DFT results

Task: estimate the DFT-HSE06 result for vanadium(V) bromide in Pmmn, orthorhombic.
Answer: computed least direct gap 1.62 eV

Task: estimate the DFT-r2SCAN result for Sr2AuP in P21/m, monoclinic.
Answer: computed band gap 0.57 eV

Task: estimate the DFT-PBEsol result for MgBe3Si4N8 in P21.
Answer: density 3.22 g/cm³

Task: estimate the DFT-PBE result for TaMnCo2As2 in P21/m, monoclinic.
Answer: volume 13.5 Å³/atom

Q: What does DFT-HSE06 give for scheelite-type calcium chromate?
A: The computed least direct gap is 3.65 eV.

Task: estimate the r²SCANh result for Li3BiO4 in P42/mnm, tetragonal.
Answer: energy of formation -1.66 eV/atom

Task: estimate the DFT-r2SCAN result for MgPt3 in Pm-3m, cubic.
Answer: energy of formation -0.62 eV/atom
As measured, it has a formation enthalpy of -178 kJ/mol, or -0.4612 eV/atom (powder, 298 K, solution calorimetry in tin).

Q: What does DFT-r2SCAN give for CsAlSiS4 in I-4, tetragonal?
A: The net moment is 0.00 μB/atom.

Task: estimate the r²SCAN+rVV10 result for Pb2SbTe2 in R-3m, rhombohedral.
Answer: density 7.94 g/cm³, energy above competing phases 56 meV/atom and cohesive energy 3.14 eV/atom

Task: estimate the r²SCAN+rVV10 result for SrEu(CO3)2 in P3m1, trigonal.
Answer: density 4.73 g/cm³, energy above competing phases 36 meV/atom and cohesive energy 6.13 eV/atom

Task: estimate the r²SCAN+U result for BiNiReO6 in P312, trigonal.
Answer: density 8.05 g/cm³ and energy above competing phases 74 meV/atom

Task: estimate the DFT-r2SCAN result for TaNi2 in I4/mmm.
Answer: density 12.80 g/cm³, energy above competing phases 4 meV/atom, cohesive energy 6.07 eV/atom and states at Fermi level 0.39 per eV per atom

Task: estimate the r²SCAN+U+rVV10 result for LiTl2FeCl6 in P21/c, monoclinic.
Answer: net moment 0.00 μB/atom

Q: What does DFT-r2SCAN give for CdZn3S4 in P-43m, cubic?
A: The density is 4.33 g/cm³, the energy above competing phases is 18 meV/atom and the cohesive energy is 3.08 eV/atom.

Task: estimate the r²SCAN+rVV10 result for NiRuTaTe2 in Pnma, orthorhombic.
Answer: density 9.81 g/cm³, energy above competing phases 66 meV/atom, cohesive energy 5.33 eV/atom and states at Fermi level 0.52 per eV per atom

Q: What does r²SCAN+U give for chromium dioxide in R-3m, rhombohedral?
A: The computed band gap is 0.00 eV.